Calculated properties

PBEsol gives lithium nickel dioxide (LiNiO<sub>2</sub>) (P4/mmm, #123) ((110) plane strained biaxially by -0.75%) a V/N of 8 Å^3/atom. HSE06@PBE gives Mg3Cd3SeTe5 (P3m1) (+4.5% shear strain between [11-20] and [1-100]) a theoretical smallest direct gap of 1.736 eV. RPBE gives CdZn<sub>2</sub>S<sub>3</sub> (P3m1, #156) (-3.6% uniaxial deformation along [1-100], cell otherwise fixed) an orientationally averaged effective hole mass (harmonic average) of 0.560 m_0. LDA predicts that germanium(II) selenide (GeSe) (Cmcm, #63) has a theoretical smallest direct gap of 0.743 eV. Experiment gives GeSe (Pnma) a smallest direct gap of 1.15 eV (single crystal, room-temperature absorption). HSE06 gives a sheet of InGaSSe (+3% biaxial strain in its plane) (remark: doubtful) an E<sub>vac</sub> − E<sub>CBM</sub> of 4.3 eV. PBEsol gives Pb<sub>3</sub>ZrTi<sub>2</sub>O<sub>9</sub> (Pmm2, #25) ((001) plane strained biaxially by +1%) (remark: doubtful) an orientationally averaged effective hole mass (harmonic average) of 0.517 m_0. MACE-MPA-0 (machine-learned potential) predicts that Ga<sub>3</sub>Al<sub>2</sub>N<sub>2</sub>As<sub>3</sub> (R3m, #160) has a bulk elastic modulus of 84 GPa. revPBE+D3(BJ) predicts that ordered In<sub>0.25</sub>Ga<sub>0.75</sub>Se (P3m1, #156) (uniaxial [11-20] strain of -1.2%) has a V/N of 26 Å^3/atom.